{"formula": "Ge3S2Se4", "sg": "P-3m1", "xc": "r²SCAN+rVV10", "lowest optical-branch frequency at the BZ center (negative for an imaginary mode) [cm^-1]": 19.61}
{"formula": "Ag2WS4", "sg": "I-42m", "case": "+2% uniaxial strain along [100]", "xc": "DD-RSH-CAM", "calculated minimum direct band gap [eV]": 3.023}
{"formula": "rhombohedral Cd3HgS3Se", "sg": "#160", "xc": "GGA-PBEsol", "incompressibility [GPa]": 59}
{"formula": "GaGeS", "sg": "R-3m", "xc": "optPBE-vdW", "E_form [eV atom⁻¹]": -0.5}
{"formula": "orthorhombic strontium scandate (SrSc2O4)", "sg": "#40", "case": "-0.5% (010) biaxial strain", "xc": "GGA-PBEsol", "strain energy [meV per atom]": 0.249, "direction-averaged in-plane stress σip (positive for tension) [GPa]": -0.474}
{"formula": "alpha-tantalum hemicarbide", "sg": "#164", "case": "+1.6% (11-20) biaxial strain, out-of-plane dimension fixed", "xc": "HSE", "remark": "without LO-TO splitting", "ω_max(Γ) [cm^-1]": 665}
{"formula": "monoclinic Mg2Hg4S3Se3", "sg": "#10", "xc": "r²SCAN+D3(BJ)", "calculated band gap [eV]": 0.0}
{"formula": "monoclinic Ag2Al2Se3Te", "sg": "#5", "xc": "r²SCAN", "remark": "doubtful: two programs disagree under PBEsol", "V/N [Å³ per atom]": 26}
{"formula": "GeSn3S7Se", "sg": "P3m1", "xc": "r²SCAN+rVV10", "effective mass of electrons [mₑ]": 0.56}
{"formula": "hexagonal RbSrCO3F", "sg": "#187", "case": "+2% (10-10) biaxial strain", "xc": "r²SCAN", "calculated minimum direct band gap [eV]": 4.676}
{"formula": "face-centered cubic gold", "case": "under uniaxial strain of +1% in the [110] direction", "xc": "r²SCAN", "electron-phonon resistivity at 300 K [micro-ohm cm]": 3, "experiment": "unstrained Au (fcc, Fm-3m): resistivity = 2.2 μΩ cm (300 K)"}
{"formula": "monoclinic ZrScAg2Ga2", "sg": "#12", "xc": "LDA", "DOS within ~0.4 eV of EF [states/eV per atom]": 0.697}
{"formula": "TaVNbRu", "sg": "Imma", "xc": "r²SCAN+SOC", "DOS within ~0.4 eV of EF [states/eV per atom]": 0.603, "Ta2NbRu–V2NbRu mixing energy (P4/mmm endmembers as reference) [meV per atom]": 42.86}
{"formula": "cubic FeRhCoSi", "sg": "#216", "case": "under uniaxial strain of +2% in the [001] direction", "xc": "GGA-PBEsol", "lowest optical-branch frequency at the BZ center (negative for an imaginary mode) [cm^-1]": 105.2}
{"formula": "monoclinic MnGa2S2O2", "sg": "#5", "xc": "AM05", "remark": "not the ground state; doubtful: it includes the strain energy of another functional's geometry", "MnGa2S4–MnGa2O4 mixing energy (I-4 endmembers as reference) [meV per atom]": 39.26}
{"formula": "trigonal SrInSiH", "sg": "#156", "xc": "r²SCAN", "V/N [Å³ per atom]": 21}
{"formula": "tetragonal MgZn2S3", "sg": "#119", "case": "2 GPa", "xc": "B1WC", "calculated minimum direct band gap [eV]": 3.601}
{"formula": "Au2InSnSb2", "sg": "R3m", "xc": "PET-OMat-S (machine-learned potential)", "E_form [eV atom⁻¹]": -0.1}
{"formula": "Mg2HgZn3Se6", "sg": "P3m1", "xc": "r²SCAN", "reciprocal of the direction-averaged inverse hole effective mass [mₑ]": 0.365}
{"formula": "RhPdO2 delafossite", "case": "uniaxial ε_[11-20] = -3%, ε⊥ = 0", "xc": "r²SCAN", "DOS within ~0.2 eV of EF [states/eV per atom]": 0.134, "strain energy [meV per atom]": 8.339, "longitudinal stress in uniaxial tension (+) or compression (−) [GPa]": -7.705}
{"formula": "C15 TiCo2", "sg": "Fd-3m", "xc": "GGA-PBEsol", "V/N [Å³ per atom]": 12, "experiment": "volume = 12.55 Å³/atom (diffraction)"}
{"formula": "tetragonal CrMoNi8", "sg": "#83", "xc": "r²SCAN", "DOS within ~0.4 eV of EF [states/eV per atom]": 1.156, "highest Gamma-point phonon wavenumber of the calculated cell [cm^-1]": 280.4, "CrNi4–MoNi4 mixing energy (I4/m endmembers as reference) [meV per atom]": 5.136}
{"formula": "AgRhS2", "sg": "R-3m", "case": "on the lattice of AuRhS2", "xc": "HSE", "calculated minimum direct band gap [eV]": 2.334}
{"formula": "LiNiBr4", "sg": "I-4", "xc": "r²SCAN", "remark": "not the ground state", "V/N [Å³ per atom]": 31}